Compound, Space group, System, Method, Remark, Result, measured
zinc-blende Si0.5Sn0.5, -, -, GGA-PBE, -, cell volume per atom 28.3 Å³ per atom, -
VFeN2, P-4m2, -2% uniaxial strain along [100], MACE-MPA-0 (machine-learned potential), -, strain energy Es 1.714 meV/atom; uniaxial stress (tension positive) -2.806 GPa, -
face-centered cubic platinum, -, -, RPBE, -, cell volume per atom 15.9 Å³ per atom, volume 15.09 Å³/atom (diffraction)
SnWO5, No. 31, -, HSE06@PBE, -, calculated minimum direct band gap 2.932 eV, -
CoFe, No. 166, -, GGA-PBE, -, total magnetic moment per atom 1.88 μB per atom, "CoFe (CuZn type, Pm-3m): saturation moment per atom 2.35 μB (0 K, ordered state)"
Cu3Ag3Sn2, No. 99, -3% biaxial strain in the (001) plane, r²SCAN, -, out-of-plane strain normal to (001) 5.122 %, -
MgCdZn4O6, No. 10, +1.6% biaxial strain in the (001) plane, GGA-PBEsol, -, calculated minimum direct band gap 0.929 eV, -
ordered In0.5Ga0.5P, No. 156, -1.5% biaxial strain in the (10-10) plane, GFN1-xTB (tight binding), -, strain energy Es 4.391 meV/atom; mean in-plane stress σ∥ (positive = tensile) -1.980 GPa, -
ordered Ta0.5Nb0.5C, No. 187, -, GGA-PBEsol, -, D(E) averaged from about 0.2 eV below to about 0.2 eV above EF 0.790 states/eV per atom; ⟨vF⟩ 3.477 10⁵ m/s, -
TaW2MoN4, No. 38, -, GGA-PBEsol, -, cell volume per atom 10.2 Å³ per atom, -
ordered In0.5Ga0.5Sb0.375As0.625, No. 156, -, MACE-MPA-0 (machine-learned potential), -, lowest q = 0 optical phonon frequency ν_opt (minus sign if imaginary) 21.80 1/cm, -
BaSrHfSnO6, No. 216, +1.5% uniaxial strain along [110], GGA-PBEsol, -, calculated minimum direct band gap 3.934 eV, -
FeNi2O3, No. 164, -, CHGNet 0.3.0 (machine-learned potential), -, lowest q = 0 optical phonon frequency ν_opt (minus sign if imaginary) -49.28 1/cm, -
Nb2N, P-3m1, -, r²SCAN, -, D(E) averaged from about 0.2 eV below to about 0.2 eV above EF 0.401 states/eV per atom; ⟨vF⟩ 6.253 10⁵ m/s, -
KFeCl4, P21/c, no spin, GGA-PBEsol, doubtful: it relaxed to a cell whose proportions differ from the given one's by over 8%, calculated minimum direct band gap 0.049 eV, -
MnFePtNi5, P4/mmm, "-1.5% biaxial strain in the (100) plane, other dimensions held", MACE-MPA-0 (machine-learned potential), -, strain energy Es 7.828 meV/atom; mean in-plane stress σ∥ (positive = tensile) -7.323 GPa, -